Simulation summary

CH3O3 [P21/c] by r²SCAN+rVV10 → volume 8.2 Å^3/atom; vs experimental value: volume = 8.73 Å³/atom (100 K, diffraction)